Simulation summary

* LiTlSe2 (I-42d): r²SCAN+rVV10 volume 26.8 Å³ per atom
* Bi6HgBa2 (Fm-3m): r²SCAN+rVV10 formation energy per atom -0.43 eV atom⁻¹
* RhAcP (P63/mmc): r²SCAN+rVV10 formation energy per atom -1.30 eV atom⁻¹
* HoSeF (P4/nmm), compare: structure: PBE against the same structure GGA-PBE energy difference, this structure minus the lower one in the trial report 39 meV atom⁻¹
* NiTl2F4 (I4/mmm): r²SCAN+rVV10 density ρ 8.07 g/cm^3, formation energy with respect to competing phases -10 meV atom⁻¹, cohesive energy 3.98 eV atom⁻¹
* Al2Sr (I41/amd): DFT (PBE) formation energy per atom -0.20 eV atom⁻¹
* LuLa2O4Cl (P4/mmm): r²SCANh magnetic moment 0.00 μB per atom
* Al4Ni5Si6 (I4/mmm): DFT (r2SCAN) magnetic moment 0.00 μB per atom
* MoCoI5 (Ama2): r²SCAN+U+rVV10 calculated band gap 2.16 eV
* Mn3B10 (P2/m): DFT (r2SCAN) (remark: the magnetic order is undecided) maximum on-site magnetic moment 0.76 μ_B, spontaneous magnetization 0.08 T, magnitude of the spin polarization at the Fermi level 2 %
* RbScC2O6 (R-3): DFT (r2SCAN) magnetic moment 0.00 μB per atom
* FeTa4S8 (P63/mmc): DFT (PBEsol) density ρ 8.10 g/cm^3, D(EF) 0.22 per eV per atom
* SnCaO2F2 (P21/c): r²SCAN+rVV10 volume 13.4 Å³ per atom
* MnScH8 (P-4), nonmagnetic calculation: DFT (r2SCAN) formation energy per atom 0.08 eV atom⁻¹
* BaPd2S4 (P21/m): hybrid DFT (HSE06) calculated lowest direct bandgap 1.95 eV
* MnNa2Cl4 (Fd-3m): DFT (PBE) formation energy per atom -1.53 eV atom⁻¹
* K2Cu2TiS4 (P42/mcm): hybrid DFT (HSE06) calculated lowest direct bandgap 2.80 eV; vs experiment: band gap = 2.04 eV (optical absorption)
* AgF (P63/mmc): DFT (r2SCAN) density ρ 7.34 g/cm^3, formation energy with respect to competing phases 29 meV atom⁻¹, cohesive energy 3.00 eV atom⁻¹; vs experiment: AgF (Fm-3m): density = 7.076 g/cm³ (293 K), cohesive energy = 136 kcal/mol, or 2.95 eV per atom (six-coordinate structure)
* CrCs2O4 (C2/m), compare: structure: PBE against the same structure GGA-PBE energy difference, this structure minus the lower one in the trial report 22 meV atom⁻¹
* SnPdGd (P-62m): DFT (PBE) maximum on-site magnetic moment 6.97 μ_B, spontaneous magnetization 0.00 T, magnitude of the spin polarization at the Fermi level 0.0 %, min(E_non-FM) − EFM -3 meV per magnetic atom
* NbVF6 (P-1): DFT (r2SCAN) calculated band gap 0.35 eV
* NiRb2P2 (Cmcm): DFT (r2SCAN) formation energy per atom -0.33 eV atom⁻¹
* CsTi2F9 (Imma): DFT (r2SCAN) density ρ 3.18 g/cm^3, formation energy with respect to competing phases 43 meV atom⁻¹, cohesive energy 5.09 eV atom⁻¹
* ZrNi3Au2 (R3m): DFT (r2SCAN) formation energy per atom -0.35 eV atom⁻¹
* VMnKO4 (I-4), element: K: a learned potential, harmonic, on a structure that the potential relaxed and DFT didn't lowest Γ-point optical phonon frequency from a machine-learned potential (negative if imaginary) 70 1/cm, highest Γ-point phonon frequency without LO-TO splitting (machine-learning potential) 860 1/cm, minimum phonon frequency over cell-doubling q-points with a machine-learned interatomic potential (negative values denote imaginary frequencies) -27 1/cm, wavenumber of the largest imaginary mode from a machine-learned force field (written as negative, 0 if absent) -27 1/cm, phonon ω_max (MLIP) 913 1/cm
* InNaSe2 (R-3m): DFT (r2SCAN) density ρ 5.10 g/cm^3, formation energy with respect to competing phases -45 meV atom⁻¹, cohesive energy 3.14 eV atom⁻¹
* SnLi2Se3 (Cc): DFT (r2SCAN) density ρ 3.97 g/cm^3, formation energy with respect to competing phases -14 meV atom⁻¹, cohesive energy 3.29 eV atom⁻¹; vs experiment: SnLi2Se3 (monoclinic): density = 4.078 g/cm³ (single crystal, calculated from X-ray cell)
* SnCs2O2Se (Cmcm): hybrid DFT (HSE06) calculated band gap 3.16 eV
* La2CI2 (P-3m1): r²SCAN+rVV10 magnetic moment 0.00 μB per atom
* Ta6InSn (Pm-3): DFT (PBE) magnetic moment 0.00 μB per atom
* GdO2H (P212121): DFT (r2SCAN) magnetic moment 0.00 μB per atom
* SnLi2 (Fm-3m): DFT (PBE) formation energy per atom -0.07 eV atom⁻¹